Computed values

HgFeAl4S8 in F-43m
functional: r²SCAN+rVV10
N(E) within ~0.4 eV of E_F: 0.181 states/eV per atom
spin polarisation of the electronic states near the Fermi level: -99.96 %
largest on-site spin moment: 3.422 μB

tetragonal titanium dihydride, under biaxial strain of -1.6% in the (001) plane
functional: rSCAN
N(E) within ~0.2 eV of E_F: 0.472 states/eV per atom
⟨v_F⟩: 2.135 10⁵ m/s

MgPbO2 in P4mm
functional: rev-vdW-DF2
volumetric mass density: 6.250 g cm⁻³
mean NN distance: 2.104 Å
a-axis lattice constant: 3.993 Å
lattice parameter c: 4.392 Å
average Pb-site bond length (4 nearest neighbors): 2.344 Å

HgZn5Se6 in Pm, under biaxial strain of +2% in the (001) plane
functional: r2SCAN
longest Hg–neighbour distance in the first coordination sphere: 2.657 Å
out-of-plane strain ε_⊥ for the (001) orientation: -1.328 %

Mg2LiGe in F-43m
functional: PET-OMAD-S (machine-learned potential)
formation energy per atom: -0.13 eV/atom

Nb3Mo3PtAl in Pmm2
functional: rSCAN
N(E) within ~0.2 eV of E_F: 1.096 states/eV per atom

Li2HgGeO4 in C222_1, +1.5% [010] uniaxial strain
functional: PBE
strain energy: 0.728 meV atom⁻¹
stress along the uniaxial loading direction (positive for tension): 1.188 GPa

manganese chloride in C2/m, under biaxial strain of -2% in the (001) plane
functional: rev-vdW-DF2
a-axis lattice constant: 6.180 Å
lattice parameter b: 3.576 Å
lattice parameter c: 6.245 Å
volumetric mass density: 3.211 g cm⁻³
mean NN distance: 2.507 Å
minimum first-shell coordination distance d_min of Cl: 2.506 Å
expt.: unstrained MnCl2 (scacchite, R-3m): density 2.977 g/cm³ (298 K, specific gravity)

ordered Si0.5Sn0.5 in Fm-3m
functional: SCAN
remark: doubtful: it includes the strain energy of another functional's geometry
formation energy per atom: 0.47 eV/atom

ZnRuPBi in R3m
functional: SevenNet-0 (machine-learned potential)
remark: without LO-TO splitting
highest optical phonon frequency at Γ: 375 cm-1

rhombohedral perovskite LAO
functional: PBEsol
remark: doubtful: the cell is unstable against strain in DFT
stiffness matrix element C11: 266.1 GPa
stiffness matrix element C12: 219.1 GPa
stiffness matrix element C13: 97.12 GPa
stiffness matrix element C33: 407.6 GPa
stiffness matrix element C44: 88.48 GPa
expt.: C11 337 GPa (Brillouin scattering and ultrasound), C12 151 GPa (Brillouin scattering and ultrasound), C13 93 GPa (Brillouin scattering and ultrasound), C33 411 GPa (Brillouin scattering and ultrasound), C44 121 GPa (Brillouin scattering and ultrasound)

Ta5NbN6 in R3, under an applied pressure of 12 GPa
functional: MACE-MPA-0 (machine-learned potential)
remark: doubtful: it relaxed to a cell whose proportions differ from the given one's by over 8%
cell volume per atom: 12.1 A^3/atom

Sr2CrAlO5 in Ima2
functional: r2SCAN
net spin moment: 0.00 Bohr magnetons per atom

ordered ZnSe0.5Te0.5 in P3m1, under biaxial strain of -1.5% in the (11-20) plane
functional: PBE+D3
strain energy: 3.352 meV atom⁻¹
average in-plane stress (tensile positive): -1.260 GPa

Pb2ZrSnO6 in R3m
functional: LDA
theoretical band-gap energy: 2.91 eV

MnAl2O4F in P32
functional: PBE+U
cell volume per atom: 13.7 A^3/atom